Cs2WS4 (Pnma): theory against experiment

Volume: calculated: HSE06+D3 31.89 Å³/atom; r2SCAN+rVV10 32.94 Å³/atom | measured: 33.20 Å³/atom (170 K, diffraction)